First-principles data

r2SCAN meta-GGA run on cubic Ni2HfSc [Fm-3m] finished: net magnetic moment μ = 0.0 μB/atom
r2SCAN meta-GGA run on tetragonal NbZr2Mg2 [I4/mmm] finished: D_calc = 4.89 g/cm^3, formation energy ΔEcp relative to the most competing phases = 53 meV atom⁻¹, cohesive energy of the solid = 4.20 eV atom⁻¹, N(EF) = 0.70 per eV per atom
r2SCAN meta-GGA run on orthorhombic Ni6B [Ccce] finished: atomic volume = 10 A^3/atom
r²SCAN+U run on t-MnLiO2 finished: largest atom-resolved magnetic moment = 3.30 Bohr magnetons, magnetisation μ0M = 0.00 T, energy advantage of parallel spin alignment over the best alternative arrangement = -57 meV per magnetic atom; vs lab value: MnLiO2 (Pmmn): ordered moment = 3.69 μB (for Mn, at 11 K, by neutron diffraction, on a powder)